CCaFO3Rb (space group P-6m2) (constrained to the RbSrCO3F lattice) was studied in DFT (PBEsol), where its theoretical minimum direct energy gap equals 4.079 eV. Within MS-PBEl, Al2Bi2O7Sr (space group R32) is found to have a theoretical minimum direct energy gap of 3.630 eV. Al3AsInP3 (space group P3m1) (constrained to the GaAl3P3As lattice) was studied in DD-RSH-CAM, where its theoretical minimum direct energy gap equals 2.583 eV. Within TPSSh, wurtzite AsGa (+3% equibiaxial strain in (11-20)) is found to have a theoretical minimum direct energy gap of 0.555 eV, a strain energy per atom of 18.11 meV per atom and an average in-plane stress (tensile positive) of 4.200 GPa. As measured, unstrained AsGa (F-43m) has a band gap of 1.4 eV (300 K). Within HSE06+D3(BJ), H4In3O4Tl (space group P1) is found to have a theoretical minimum direct energy gap of 1.335 eV, a directionally averaged hole effective mass (harmonic mean) of 1.772 m₀, a Hill-averaged shear modulus G_H of 10.70 GPa, a Hill Young's modulus E_H of 28.79 GPa and a ν (Hill average) of 0.345. InAl3Sb4 (space group P3m1) (+3% biaxial strain in the (11-20) plane, other dimensions held) was studied in DFT (PBEsol), where its theoretical minimum direct energy gap equals 0.245 eV. Within B3LYP, Al2AsIn2Sb3 (space group P-4m2) is found to have a theoretical minimum direct energy gap of 1.338 eV. AlAs2In3P2 (space group P3m1) was studied in vdW-DF-cx, where its theoretical minimum direct energy gap equals 0.470 eV. S3Se5 (space group P1) (pressurized to 6 GPa) was studied in M05-2X, where its theoretical minimum direct energy gap equals 4.359 eV. AgHgInSe3 (space group Cm) was studied in HISS+SOC, where its theoretical minimum direct energy gap equals 0.618 eV. C3GeZr2 (space group P3m1) was studied in B3PW91, where its theoretical minimum direct energy gap equals 1.864 eV. AlIn5P6 (space group P-4m2) was studied in TASK, where its theoretical minimum direct energy gap equals 2.076 eV. AcClS (space group F-43m) (-0.5% equibiaxial strain in (111)) was studied in HSE06 hybrid DFT, where its theoretical minimum direct energy gap equals 4.833 eV, its strain energy per atom equals 0.403 meV per atom and its average in-plane stress (tensile positive) equals -0.377 GPa. SSe3Sr4 (space group Pmmm) was studied in TASK, where its theoretical minimum direct energy gap equals 3.807 eV. Within HSE06 hybrid DFT, CaO2Sr (space group R-3m) (-1.5% equibiaxial strain in (11-20)) is found to have a theoretical minimum direct energy gap of 5.130 eV. Within HSE06 hybrid DFT, Br6Rb3Sc (space group R-3) is found to have a theoretical minimum direct energy gap of 4.949 eV. As4BeGe2Zn (space group I-4) (+1% [110] uniaxial strain, lateral dimensions fixed) was studied in MN12-SX, where its theoretical minimum direct energy gap equals 1.148 eV. Within sX-LDA, Ge6SSe2Te3 (space group C2) is found to have a theoretical minimum direct energy gap of 0.278 eV. Ga2SeTe2 (space group Cc) (-1.5% biaxial strain in the (010) plane, other dimensions held) was studied in HSE06 hybrid DFT, where its theoretical minimum direct energy gap equals 1.898 eV. Experiment gives unstrained Ga2SeTe2 (defect zincblende with ordered vacancy planes, F-43m) a band gap of 1.22 eV (optical transmission and reflectance). Pb4SSe2Te (space group Cmmm) was studied in DFT-LDA, where its theoretical minimum direct energy gap equals 0.205 eV. Ag2NiO4Pt (space group P2/m) (+3% uniaxial strain parallel to [010]) was studied in HSE06 hybrid DFT, where its theoretical minimum direct energy gap equals 2.183 eV, its strain energy per atom equals 8.581 meV per atom and its longitudinal stress in uniaxial tension (+) or compression (−) equals 7.143 GPa. Within r2SCAN meta-GGA, Pb2HgSn3Se6 (space group C2/m) is found to have a theoretical minimum direct energy gap of 0.538 eV. Within HSE06 hybrid DFT, BaZrV2O8 (space group P-3m1) is found to have a theoretical minimum direct energy gap of 4.642 eV. Within SCAN0, Mg3ZnO4 (space group Cmmm) (+3.6% biaxial strain in the (001) plane, other dimensions held) is found to have a theoretical minimum direct energy gap of 5.916 eV.